DFT results

Ge2STe (Cm), -0.5% biaxial strain in the (001) plane by DFT (PBEsol) => wavenumber of the lowest-lying optical phonon at the Brillouin zone centre (negative if imaginary) 62.02 cm^-1, average lattice thermal conductivity at 300 K 1.595 W/(m·K), κ_l,avg (300 K, no isotope scattering) 1.607 W/(m·K)
CdSnO3 (cadmium metastannate) (Cmcm) by N12 (remark: doubtful) => ε_s 18.2
AlCuRuNb (F-43m) by r2SCAN meta-GGA (remark: without LO-TO splitting) => highest optical phonon frequency at Γ 287 cm^-1
BaS2 (barium disulfide) (Immm), under biaxial strain of +3.6% in the (010) plane, other dimensions fixed by WC => strain energy 21.52 meV per atom, half-trace of the in-plane stress tensor (compression negative) 3.004 GPa
AlInMgTe4 (I-4), +2% [100] uniaxial strain by PBEsol+D3 => volume per atom 31.9 A^3/atom
Cu2RuZr (P4/mmm) by r2SCAN meta-GGA => calculated band gap E_g 0.00 eV
Ru2YGeSi (I4mm) by MACE-MPA-0 (machine-learned potential) (remark: without LO-TO splitting) => highest optical phonon frequency at Γ 341 cm^-1
Mg4RhAg (P4/mmm), at 1.5 GPa by HISS+SOC => volume per atom 17.7 A^3/atom
HfSc3Ta4Ga4 (I4mm), -4.5% uniaxial strain along [100], other dimensions held by SevenNet-0 (machine-learned potential) => strain energy 13.04 meV per atom, applied uniaxial stress (σ > 0 for tension) -5.438 GPa
In4PNSb2 (Amm2) by DFT (PBEsol) => volume per atom 26.6 A^3/atom
Sc4P3N (Pm-3m) by r2SCAN meta-GGA => volume per atom 17.1 A^3/atom
alpha′-gallium sesquisulfide (Cc), under 2 GPa by PET-MAD-S 1.6 (machine-learned potential) => volume per atom 20.9 A^3/atom; vs measured: Ga2S3 (Cc) at ambient pressure: volume = 21.34 Å³/atom (294 K, diffraction)